DFT results

In the lab, unstrained EuAg2Si2 (I4/mmm) shows a = 4.17, c = 11.14 Å (diffraction). When EuAg2Si2 (I4/mmm) (+0.8% biaxial strain in the (110) plane) is calculated with DFT-PBEsol, the lattice constant a is 4.211 Å, the length of lattice vector c is 10.59 Å, the D_calc is 7.497 g/cm³, the average nearest-neighbor distance is 2.593 Å, the shortest center-to-vertex distance in the Eu coordination polyhedron is 3.174 Å and the d_max from Eu to its first coordination shell is 3.383 Å. We ran DFT (r2SCAN) on V6CrRu (Cmmm) and found that its lattice constant a is 5.921 Å, its unit cell dimension b is 8.401 Å, its length of lattice vector c is 4.158 Å, its D_calc is 7.366 g/cm³, its average nearest-neighbor distance is 2.539 Å and its shortest center-to-vertex distance in the Ru coordination polyhedron is 2.569 Å.